compound, space group, case, theory, remark, result, observed
RuFe3C4, R3, -, PET-OMat-S (machine-learned potential), -, formation enthalpy 0.53 eV per atom, -
RuCo3Si4, R3, -, LDA, -, magnetization M 0.00 Bohr magnetons per atom, -
CeGdCuO4, Cmcm, -, PBEsol, -, D_calc 7.966 g/cc; average nearest-neighbor distance ⟨dNN⟩ 2.148 Å; lattice parameter a 5.506 Å; lattice constant b 11.67 Å; c 5.513 Å; mean Ce-site bond distance (CN = 8) 2.437 Å, -
Ge2N2O, Cmc2_1, (001)-plane biaxial strain: +1%, PBEsol, doubtful, hole effective mass (harmonic mean over directions) 1.622 m_e, -
CsY2CAs, P4mm, "+1% biaxial strain in (001), no Poisson relaxation", HSE06@PBE, -, computed Eg^dir 1.370 eV, -
ordered Mo0.5W0.5S2, P-6m2, -, rev-vdW-DF2, -, computed bandgap energy 0.88 eV, "Mo0.5W0.5S2 (alloy, P63/mmc): band gap = 1.4 eV (photoluminescence at ambient conditions)"
Ba3HfZr2O9, Cmmm, "+1% biaxial strain in the (001) plane, other dimensions held", PET-OMAD-S (machine-learned potential), -, E(ε) − E(0) 3.408 meV/atom; mean in-plane stress (negative in compression) 3.660 GPa, -
beta1-Ni3Si, -, -, PBE, -, Poisson's ratio (Hill) 0.287; polycrystalline longitudinal elastic wave velocity vl 6.689 km s⁻¹; isotropic aggregate VS 3.653 km s⁻¹; ΘD (elastic) 549.1 K, -
ordered W0.5Mo0.5Te2, -, "2D sheet, -1% uniaxial strain along the shortest lattice vector", PBEsol, -, E_vac − EF 4.41 eV, -
ordered In0.25Ga0.25Al0.5P, Pmm2, -, GFN1-xTB (tight binding), -, V/N 22.7 Å³ per atom, -
ZrNbCN, P4/mmm, -, LDA (VWN), -, density of states within about 0.2 eV of the Fermi energy 0.373 states/eV per atom; mean Fermi velocity ⟨vF⟩ 7.595 10⁵ m/s, -
Lu2YSc3O9, P3m1, (0001)-plane biaxial strain: +3%, r2SCAN, -, electron effective mass 1.53 m_e, -